{"formula": "BiMnO3", "sg": "C2/c", "xc": "HSE06", "calculated band gap Eg [eV]": 1.64, "measured": "band gap 0.9 eV (monoclinic distorted perovskite, powder, soft X-ray emission and absorption)"}
{"formula": "CsRbCa2P2", "sg": "P4mm", "xc": "r2SCAN+rVV10", "mn* parallel to the (001) plane [m0]": 0.30, "effective mass of electrons along the crystallographic c axis [m0]": 0.44}
{"formula": "AgNb(PO4)2", "sg": "C2/m, monoclinic", "xc": "r2SCAN", "electron density-of-states effective mass [m0]": 2.3, "Nc at 300 K [per cm³]": 9e+19, "splitting between the lowest and second-lowest conduction bands [eV]": 0.14, "mh* [m0]": 8.5, "hole DOS mass mdh [m0]": 13, "300 K effective density of valence-band states NV [per cm³]": 1.2e+21}
{"formula": "dysprosium yttrium nitride (DyYN2)", "sg": "P4/mmm, tetragonal", "xc": "HSE06", "remark": "4f levels left out", "calculated band gap Eg [eV]": 0.97}
{"formula": "Y-Pt-In compound YPt4In6", "sg": "I-42m, tetragonal", "xc": "r2SCAN", "unscreened Drude plasma frequency ħω_p [eV]": 2.90, "unscreened plasma energy (minimum over polarisation directions) [eV]": 2.54, "first (lowest) plasmon energy [eV]": 11.94, "solar absorptance of an opaque sample [%]": 49, "daylight transmittance of a 10 nm film [%]": 16, "hyperbolic bandwidth [eV]": 0.00}
{"formula": "Mg-Mn-Au compound Mg2MnAu8", "sg": "C2/m, monoclinic", "xc": "r2SCAN", "electron occupation of the 3d subshell per manganese atom": 5.4, "centre of gravity of the occupied Mn 3d states with respect to the Fermi energy [eV]": -3.59, "electron occupation of the 5d subshell per gold atom": 9.8, "centre of gravity of the occupied Au 5d states with respect to the Fermi energy [eV]": -4.74}
{"formula": "C11H8Cl2N2OS", "sg": "P-1, triclinic", "xc": "r2SCAN+rVV10", "K0 [GPa]": 12}
{"formula": "Y2WO4(TeO3)2", "sg": "C2/c", "xc": "HSE06", "calculated lowest direct bandgap [eV]": 4.58, "calculated energy gap including spin-orbit interaction [eV]": 4.52, "calculated lowest direct energy gap with spin–orbit effects [eV]": 4.55}
{"formula": "PF5", "sg": "P6_3/mmc, hexagonal", "xc": "r2SCAN+rVV10", "electron effective mass [m0]": 0.69}
{"formula": "Y2RhPdGa4", "sg": "Amm2", "xc": "r2SCAN", "real part of the dielectric function at 633 nm": -2.5, "ε2 at 633 nm": 17}
{"formula": "C20H20Cl2N4PtS4", "sg": "P-1, triclinic", "xc": "r2SCAN+rVV10", "K0 [GPa]": 12}
{"formula": "nickel ruthenium selenide (Ni2RuSe4)", "sg": "P-1, triclinic", "xc": "r2SCAN", "average Bader charge of Ni [e]": 0.44, "average Bader charge of Ru [e]": 0.43, "average Bader charge of Se [e]": -0.33}
{"formula": "V-Fe compound V13Fe2", "sg": "P-1, triclinic", "xc": "r2SCAN", "average Bader charge of V [e]": 0.18, "average Bader charge of Fe [e]": -1.20}
{"formula": "Cr-Fe-Al compound CrFe7Al4", "sg": "P-3m1, trigonal", "xc": "r2SCAN", "net spin moment [μB per atom]": 0.00}
{"formula": "sodium thallium cobalt fluoride (Na2Tl2CoF6)", "sg": "C2/m, monoclinic", "xc": "HSE06", "calculated band gap Eg [eV]": 2.99}
{"formula": "cesium thorium sulfide (Cs2Th2S5)", "sg": "Cmce, orthorhombic", "xc": "r2SCAN+rVV10", "unsigned quadrupole coupling constant (QCC) of Th [MHz]": 699, "highest Th NQR frequency [MHz]": 207}
{"formula": "La-Rh compound La4Rh", "sg": "I4_1/amd, tetragonal", "xc": "r2SCAN", "mean La Bader volume [Å³]": 35.8, "mean Rh Bader volume [Å³]": 31.5}
{"formula": "magnesium manganese oxide (Mg2Mn3O8)", "sg": "R3m, rhombohedral", "xc": "r2SCAN+U", "average Bader charge of Mg [e]": 1.75, "average Bader charge of Mn [e]": 1.99, "average Bader charge of O [e]": -1.18}
{"formula": "Sr-Pd-Cu-Sn compound Sr2Pd3CuSn4", "sg": "P-4m2, tetragonal", "xc": "r2SCAN", "strontium 4d density of states at the Fermi energy per eV per strontium atom": 0.45, "palladium 4d density of states at the Fermi energy per eV per palladium atom": 0.24, "copper 3d density of states at the Fermi energy per eV per copper atom": 0.13, "tin 5s density of states at the Fermi energy per eV per tin atom": 0.053, "tin 5p density of states at the Fermi energy per eV per tin atom": 0.54}
{"formula": "Cm2BrCl5", "sg": "Pm", "xc": "r2SCAN+rVV10", "largest magnetic moment from the spin density integrated over an atomic sphere [Bohr magnetons]": 6.76}
{"formula": "rubidium beryllium fluoride (Rb3Be2F8)", "sg": "R-3m, rhombohedral", "xc": "r2SCAN", "σ_abs/V for a small spherical nanoparticle in water at λ = 400–700 nm [μm²/μm³]": 2.2, "σ_abs/V for a small spherical nanoparticle in water at λ = 700–1350 nm [μm²/μm³]": 2.5}
{"formula": "Sr5(BO3)3Cl", "sg": "C2221", "xc": "r2SCAN", "effective mass of electrons along the crystallographic c axis [m0]": 0.52, "b-axis electron effective mass [m0]": 0.61, "effective electron mass in the a direction [m0]": 0.65}
{"formula": "C14H18N4O2", "sg": "P-1, triclinic", "xc": "r2SCAN+rVV10 shifted to the HSE06 gap", "energy at which direct absorption first reaches 1 per micrometre [eV]": 2.86, "calculated absorption threshold measured from the band-gap energy [eV]": 0.10, "energy at which direct absorption first reaches 10 per micrometre [eV]": 3.77, "direct optical absorption coefficient α at λ = 589 nm [per μm]": 0.00, "ideal solar cell efficiency for a 0.5 μm thick absorber with direct absorption only [%]": 2.7}
{"formula": "Hf6NbSn2", "sg": "P-62m", "xc": "r2SCAN", "average Bader charge of Hf [e]": 0.95, "average Bader charge of Nb [e]": -1.98, "average Bader charge of Sn [e]": -1.85}